When tetragonal CuF₂ (P4₂/mnm) (biaxially strained by +2.4% in the (001) plane) is calculated with PBEsol, the mean density of states in a window of roughly ±0.2 eV centred on EF is 0.348 states/eV per atom, the degree of spin polarisation around EF is -99.00 %, the maximum atom-resolved spin moment is 0.729 Bohr magnetons, the total energy per atom referenced to zero strain is 1.960 meV/atom and the mean in-plane stress (negative in compression) is 1.098 GPa. Experiment gives CuF2 (P21/c) an ordered moment of 0.75 μB (for Cu, at 1.9 K, by neutron diffraction, on a powder).

When monoclinic NbOI₂ (C2) (-1% axial strain in the [001] direction) is calculated with LDA (remark: doubtful), the total energy per atom referenced to zero strain is 0.773 meV/atom and the tension-positive uniaxial stress is -0.972 GPa.

We ran PET-OMAD-S (machine-learned potential) on trigonal Ga₃P₂As (P3m1) and found that its elastic constant C44 is 37.65 GPa, its isotropic Poisson ratio (VRH) is 0.258, its theoretical Vickers hardness (Hv, empirical model) is 6.389 GPa, its longitudinal acoustic velocity (polycrystalline average) is 5.325 km s⁻¹, its S-wave velocity of the polycrystalline material is 3.042 km s⁻¹ and its Debye temperature derived from elastic moduli is 365.1 K.

When orthorhombic Al₄N₃As (Amm2) is calculated with PET-OMAD-S (machine-learned potential), the E_f is -0.9 eV/atom.

When orthorhombic BaPbZr₂O₆ (Pmm2) (+0.8% axial strain in the [001] direction) is calculated with LAK (remark: doubtful), the orientationally averaged effective hole mass (harmonic average) is 1.786 m_0.

We ran PBE on orthorhombic Hf₃VCN₃ (Amm2) and found that its d_max from V to its first coordination shell is 2.303 Å.

When trigonal NbSiC₂ (P3m1) (uniaxially strained by +1.5% along [1-100], zero transverse strain) is calculated with CHGNet 0.3.0 (machine-learned potential), the total energy per atom referenced to zero strain is 2.143 meV/atom and the tension-positive uniaxial stress is 4.062 GPa.

We ran LDA on tetragonal Cu₄CoPtNi₂ (P4mm) and found that its net magnetic moment μ is 0.3 Bohr magnetons per atom.

When tetragonal SnO (biaxially strained by -1.2% in the (001) plane) is calculated with r2SCAN+D3(BJ), the volume is 17 A^3/atom. Measurements on unstrained SnO (P4/nmm) find a volume of 17.48 Å³/atom (diffraction).

When cubic BiPb₂TaO₆ (Fm-3m) is calculated with SevenNet-l3i5 (machine-learned potential), the volume is 16 A^3/atom.

When tetragonal Li₄ReO₄ (I4/m) is calculated with PBE, the calculated energy gap is 0.0 eV.

When tetragonal MgInCH (P4/mmm) is calculated with PBEsol, the mean density of states in a window of roughly ±0.2 eV centred on EF is 0.117 states/eV per atom, the Voigt–Reuss–Hill shear modulus is 51.96 GPa, the aggregate Young's modulus Y (VRH) is 132.8 GPa, the elastic constant C11 is 187.9 GPa, the elastic constant C12 is 47.91 GPa and the elastic constant C13 is 52.68 GPa.